Q: What does r2SCAN+rVV10 give for a neutral In-site vacancy (VIn) (site 1 of 4) in In4Al3As6Sb (#8) (42 atoms per supercell, pure elements as reference) (remark: doubtful: it includes the strain energy of another functional's geometry)?
A: The formation energy is 3.84 eV.

Q: What does DFT (PBEsol) give for a (111) film of Y6Al2C (about 11 Å thick (on the ordered crystal's own axes), with Ga for the outermost Al)?
A: The density of states within about 0.2 eV of the Fermi level is 0.728 states/eV per atom.

Task: estimate the HSE06 hybrid DFT result for a H-for-O substitution (HO) (site 1 of 9) in breyite (CaSiO3) (#2) (site fraction 1/36) (remark: doubtful: it includes the strain energy of another functional's geometry).
Answer: substitution energy 7.74 eV

Q: What does r2SCAN+SOC give for the Rb2ZnAsH(010) surface (#11) (slab thickness = 8.4 Å)?
A: The surface energy is 0.45 J/m².

Q: What does r2SCAN meta-GGA give for Hg2AlIn7Sb8Te2 (Pm)?
A: The mean distance from In to its 4 nearest neighbours is 2.832 Å and the mean distance from Al to its 4 nearest neighbours is 2.723 Å.

Q: What does PET-OMAD-S (machine-learned potential) give for the AgSbS2(001) surface (#13) (slab thickness = 5.4 Å)?
A: The surface energy is 0.22 J/m².

Q: What does DFT-LDA give for a F-for-O substitution (FO) in NaBa3BiO6 (#167) (site fraction 1/24) (remark: doubtful)?
A: The theoretical widest gap near the Fermi level is 1.258 eV.

Task: estimate the PET-OMAD-S (machine-learned potential) result for a neutral Sn-site vacancy (VSn) (site 1 of 2) in MgSn2HgSe4 (#10) (32 atoms per supercell, pure elements as reference).
Answer: formation energy 0.95 eV

Task: estimate the r2SCAN meta-GGA result for Hf4AuZn3 (#25).
Answer: density of states within about 0.4 eV of the Fermi level 0.784 states/eV per atom

Task: estimate the PET-OMat-S (machine-learned potential) result for CoNi (#164).
Answer: volume 10.8 Å³ per atom

Task: estimate the rVV10 result for a sheet of Bi3InSb2Te9 (Cm) (2 layers).
Answer: theoretical band gap 0.37 eV

Q: What does HSE06 hybrid DFT give for SrPb2Te3 (#12)?
A: The hole mass (harmonic mean over directions) is 0.196 m_e.

Q: What does PBE0 give for delafossite AgAlO2 (#166)?
A: The theoretical widest gap near the Fermi level is 3.583 eV and the theoretical gap between filled and empty levels is 3.583 eV.
Measurements on it find an optical gap of 3.6 eV (powder, diffuse reflectance).

Task: estimate the DFT (PBEsol) result for a neutral Yb interstitial (Yb(i)) in Yb7Au3 (#186) (40-atom supercell) (remark: doubtful: the average over energy may be far from the value at the Fermi level itself, and can even change the other way).
Answer: density of states within about 0.4 eV of the Fermi level 5.652 states/eV per atom

Q: What does HSE06 hybrid DFT give for the Sc2Se3(010) surface (#11) (slab thickness = 13.3 Å)?
A: The theoretical smallest direct gap is 2.152 eV.
In the lab, bulk Sc2Se3 (Fddd) shows a band gap of 2.13 eV.

Q: What does TM give for ZnIn2S2Se2 (#1)?
A: The theoretical widest gap near the Fermi level is 1.428 eV and the theoretical gap between filled and empty levels is 1.428 eV.

Q: What does r2SCAN meta-GGA give for the (11-20) surface of Ru2PtNiAl4 (R-3m) (8.4 Å film)?
A: The surface energy is 2.00 J/m².

Q: What does r2SCAN meta-GGA give for a neutral Ta-site vacancy (VTa) in TaNb5As3P3 (#44) (48 atoms per supercell, pure elements as reference)?
A: The formation energy is 3.75 eV.

Q: What does r2SCAN meta-GGA give for a neutral Co-on-Sn antisite (CoSn) in CoPt9Sn2 (#123) (24 atoms per supercell, pure elements as reference) (remark: not the ground state)?
A: The formation energy is 1.25 eV.

Task: estimate the DFT-LDA result for the neutral C interstitial (C(i)) in TiTe (#129) (32-atom supercell).
Answer: density of states within about 0.4 eV of the Fermi level 0.793 states/eV per atom

Task: estimate the r2SCAN+rVV10 result for AgNi2GaF8 (#65) (remark: doubtful: it includes the strain energy of another functional's geometry).
Answer: formation energy -2.23 eV per atom

Task: estimate the DFT (PBEsol) result for PdPtSi4 (#43).
Answer: formation energy -0.41 eV per atom

Task: estimate the r2SCAN meta-GGA result for the Ti5Si(10-10) surface (#155) (slab thickness = 5.7 Å).
Answer: density of states within about 0.2 eV of the Fermi level 1.237 states/eV per atom

Q: What does r2SCAN+rVV10 give for La2NiPtO6 (#12) (remark: not the ground state)?
A: The largest spin moment on one atom is 1.631 μB.

Q: What does vdW-DF2 give for the Si2CSn(100) surface (#42) (slab thickness = 16.5 Å)?
A: The ionization energy is 4.98 eV.

Task: estimate the r2SCAN meta-GGA result for the (100) surface of orthorhombic CaVO3 (Pnma) (5.3 Å film).
Answer: density of states within about 0.4 eV of the Fermi level 0.398 states/eV per atom

Task: estimate the PBE0 result for a Cd-for-Tl substitution (CdTl) in TlHgAsS3 (#64) (doped with 25% cadmium) (remark: doubtful).
Answer: net spin moment of the cell 0.500 μB and largest spin moment on one atom 0.167 μB

Task: estimate the HSE06 hybrid DFT result for a Si-for-Ga substitution (SiGa) in Mg2Ga2Al3 (#12) (site fraction 1/8).
Answer: substitution energy 0.28 eV

Q: What does HSE06 hybrid DFT give for the Na3CoO2(100) surface (#136) (slab thickness = 9.3 Å)?
A: The mean distance to the nearest neighbour is 2.010 Å, the distance between the film's outermost nuclei is 8.903 Å and the shortest distance between two atoms is 1.729 Å.

Q: What does r2SCAN meta-GGA give for Ag2In2SSe3 (C2)?
A: The hole mass (harmonic mean over directions) is 0.213 m_e, the shear modulus (Hill average) is 13.84 GPa, the Young's modulus (Hill average) is 37.90 GPa, the Poisson's ratio (Hill average) is 0.369, the longitudinal speed of sound in a polycrystal is 3.496 km/s and the transverse speed of sound in a polycrystal is 1.590 km/s.

Task: estimate the DFT (PBEsol) result for LaScNi2Ga2 (#164).
Answer: bulk modulus 95 GPa

Q: What does HSE06 hybrid DFT give for a (001) slab of CoRh2Te4 (approximately 12 Å thick, indexed in the ordered unit cell, with Se on the outermost Te sites)?
A: The density of states within about 0.2 eV of the Fermi level is 0.392 states/eV per atom.